Within r²SCAN, fergusonite LuNbO4 (C2/c) (+4.5% biaxial strain in the (001) plane) is found to have a median energy of optical transitions of 8.739 eV. YMnC$_2$ (#63) (FM configuration) was studied in HSEsol, where its theoretical E$_g$ equals 0.0 eV. carbon ditelluride (#60) (P = 2 GPa) was studied in r2SCAN+rVV10, where its calculated density equals 5.150 g/cc, its mean distance to the closest neighbouring atom equals 1.907 Å and its shortest interatomic distance involving Te equals 1.907 Å. Within r²SCAN, Ta$_4$NbV$_3$Fe$_4$ (#10) is found to have a bulk modulus of 237 GPa. Within PBEsol, PdNi2Zn (P4/mmm) is found to have a calculated density of 9.928 g/cc, a mean distance to the closest neighbouring atom of 2.548 Å, a cell length a of 3.603 Å, a c lattice constant of 3.726 Å and an average of the 12 shortest interatomic distances from the Zn site of 2.577 Å. FeCo2Ni (I4/mmm) (on the lattice of FePt2Ni) was studied in PBEsol, where its mean distance to the closest neighbouring atom equals 2.627 Å and its average of the 12 shortest interatomic distances from the Co site equals 2.649 Å. Within PBEsol, Ni$_2$ZrSnO$_6$ (#146) (ferromagnetic order) is found to have a theoretical E$_g$ of 0.7 eV. Within mBEEF, InAl$_5$N$_5$Sb (#156) is found to have a density of states N(E) averaged over approximately E$_F$ ± 0.4 eV of 0.087 states/eV per atom. Within HSE06+D3(BJ), C$_2$H$_6$Cl$_5$TaTe (#36) (P = 1 GPa) is found to have a theoretical E$_g$ (direct) of 2.653 eV and a harmonic average of the effective mass of holes over crystal directions of 1.450 mₑ. H$_6$InGaN$_2$F$_6$ (#8) ((001) biaxial strain, ε = -2%) was studied in r²SCAN (remark: doubtful), where its harmonic average of the effective mass of holes over crystal directions equals 4.005 mₑ. Ta4Co3Ir3Al6 (Fmm2) (Fmm2 order with 75% unlike pairs) was studied in r²SCAN, where its average volume per atom equals 15 Å3/atom. Li2MgY3S6 (C2/m) (+1.5% shear strain between [001] and [010]) was studied in HSE06, where its density of states N(E) averaged over approximately E$_F$ ± 0.4 eV equals 0.207 states/eV per atom. V12PbAs3 (Fm-3) was studied in PET-MAD-S 1.6 (machine-learned potential), where its bulk modulus equals 187 GPa. Hf$_2$Mn$_3$Ru (#166) was studied in PET-OMat-S (machine-learned potential), where its average volume per atom equals 15 Å3/atom. Hf$_2$CoCu$_3$Al$_2$ (#156) was studied in HSE06 (remark: without LO-TO splitting), where its highest-frequency Γ mode without LO–TO splitting equals 342 cm⁻¹. Within PBEsol, In2Ga3As5 (Imm2) (+2% biaxial strain in the (001) plane) is found to have an average volume per atom of 25 Å3/atom. Within rev-vdW-DF2, IrCu$_4$Ag$_4$ (#139) (remark: doubtful: it includes the strain energy of another functional's geometry) is found to have a heat of formation of 0.2 eV atom⁻¹. V$_5$AlC$_2$ (#187) was studied in PET-OMAD-S (machine-learned potential) (remark: without LO-TO splitting), where its highest-frequency Γ mode without LO–TO splitting equals 704 cm⁻¹. Experiment gives TiPt (Pm-3m) a volume of 16.26 Å³/atom (diffraction). Within r²SCAN, TiPt (#129) is found to have an average volume per atom of 16 Å3/atom. Within PBEsol, In$_2$GaAlSb$_4$ (#38) ((001) biaxial strain, ε = -0.5%) is found to have an elastic strain energy of 0.360 meV/atom and a direction-averaged in-plane stress σ$_{ip}$ (positive for tension) of -0.346 GPa. Within r2SCAN+D3(BJ), C$_2$P$_2$O$_6$S$_2$ (#15) (P = 6 GPa) is found to have a cell length a of 7.725 Å, a b lattice parameter of 6.870 Å, a c lattice constant of 11.37 Å, a calculated density of 2.725 g/cc and a mean distance to the closest neighbouring atom of 1.461 Å. Within r²SCAN, TaNbC2 (C2/m) (C2/m order) is found to have a density of states N(E) averaged over approximately E$_F$ ± 0.4 eV of 0.329 states/eV per atom and an E − E(Cm ordering) of 0.609 meV/atom. Ag$_2$CdGeTe$_4$ (#121) (under uniaxial strain of -3% in the [100] direction) was studied in HSE06, where its theoretical E$_g$ equals 0.5 eV. Within PBEsol, Ti3Pd2PtGe2Si (Amm2) is found to have a heat of formation of -0.8 eV atom⁻¹.